Calculated properties

YZrSn2 (Pm, No. 6) / HSE03 / calculated energy gap: 0.00 eV
ordered Ti2Si0.5Sn0.5 (C2/m, No. 12) / r2SCAN-L / calculated energy gap: 0.00 eV
LiYS2 (P4/mmm, No. 123) / HSE06 hybrid DFT / calculated energy gap: 1.25 eV
CaMnRhP2 (I-4m2), -1% uniaxial strain along [100] / HSE06 hybrid DFT / calculated energy gap: 0.00 eV
ordered InP0.25As0.5Sb0.25 (R3m, No. 160) / r2SCAN+D4 / calculated energy gap: 0.00 eV
wurtzite aluminium arsenide (P63mc, No. 186) / HSE03 / calculated energy gap: 2.25 eV; vs experimental value: AlAs (F-43m): band gap 2.16 eV (298 K)
La2Ni2Zn (C2/m, No. 12) / AM05 / calculated energy gap: 0.00 eV
CaMgPd2Al2 (P-3m1, No. 164) / HSE06 hybrid DFT / calculated energy gap: 0.00 eV
ZnV2O6 (Amm2), +1% biaxial strain in the (001) plane / DFT (PBEsol) / calculated energy gap: 1.57 eV; vs experimental value: unstrained ZnV2O6 (C2/m): band gap 2.09 eV (powder, diffuse reflectance)
Y2PtAg (Fm-3m) / r2SCAN+SOC / calculated energy gap: 0.00 eV
Ga2SeS2 (Cm, No. 8) / Hartree-Fock / calculated energy gap: 7.82 eV
Ga2AlBN4 (P-42m), +0.75% shear strain between [100] and [001] / r2SCAN meta-GGA / calculated energy gap: 3.38 eV
Ba2LaRuO6 (R-3, No. 148), uniaxial strain ε = -2% along [11-20] / mTASK (remark: not the ground state) / calculated energy gap: 1.52 eV
RbI (rubidium iodide) (P63/mmc, No. 194) / GLLB-SC / calculated energy gap: 7.22 eV; vs experimental value: RbI (Fm-3m): optical gap 5.7 eV (lowest absorption peak)
TiSn3S3Se5 (P3m1) / HISS / calculated energy gap: 1.23 eV
In2Au4AsBi (I4/mmm, No. 139) / HSE06 hybrid DFT (remark: doubtful: it relaxed to a cell whose proportions differ from the given one's by over 8%) / calculated energy gap: 0.00 eV
Nb3W5 (Im-3m, No. 229), lattice parameters set to V3W5 values / HSE06 hybrid DFT / calculated energy gap: 0.00 eV
BiO2 (bismuth tetroxide) (C2/c, No. 15), under uniaxial strain of +3% in the [001] direction, other dimensions fixed / r2SCAN meta-GGA / calculated energy gap: 1.57 eV; vs experimental value: unstrained BiO2 (monoclinic, C2/c): optical gap 2.0 eV (powder, UV-Vis diffuse reflectance)
LiIrS2 (P3m1) / evGW0@r2SCAN / calculated energy gap: 2.18 eV
ordered Cd0.25Hg0.25Zn0.5Se0.75Te0.25 (P1, No. 1) / r2SCAN+D3(BJ) / calculated energy gap: 0.78 eV
RbLiGeF6 (P312, No. 149) / B3LYP+SOC / calculated energy gap: 8.84 eV
HfPd2Al (P63/mmc, No. 194) / HISS / calculated energy gap: 0.00 eV; vs experimental value: HfPd2Al (L2_1, Fm-3m): band gap 0 eV (a metal, no gap)
IrSi2 (Cmce, No. 64) / HSE06 hybrid DFT / calculated energy gap: 0.00 eV
Ti2Nb3 (R-3m, No. 166), lattice parameters set to Ti2W3 values / OFR2 / calculated energy gap: 0.00 eV
Ni4Ag4Ge (I4/mmm, No. 139) / HISS (remark: doubtful: it relaxed to a cell whose proportions differ from the given one's by over 8%) / calculated energy gap: 0.00 eV
Hf2WCu (P4/mmm, No. 123) / HSE06 hybrid DFT / calculated energy gap: 0.00 eV
Hf2BC (Amm2, No. 38) / HSE06 hybrid DFT / calculated energy gap: 0.00 eV
BeZnS2 (P-4m2, No. 115), uniaxial strain ε = +3% along [001] / r2SCAN meta-GGA / calculated energy gap: 3.42 eV
half-Heusler VCoSn / DD-RSH-CAM / calculated energy gap: 0.87 eV
Hf2AlN (R-3m, No. 166) / MS-B86bl / calculated energy gap: 0.00 eV
Ti3Mn (Immm) / PBEsol+DMFT / calculated energy gap: 0.00 eV
ordered CaHf0.5Zr0.5Sb1.5P0.5 (Pm, No. 6) / DFT (PBEsol) / calculated energy gap: 0.00 eV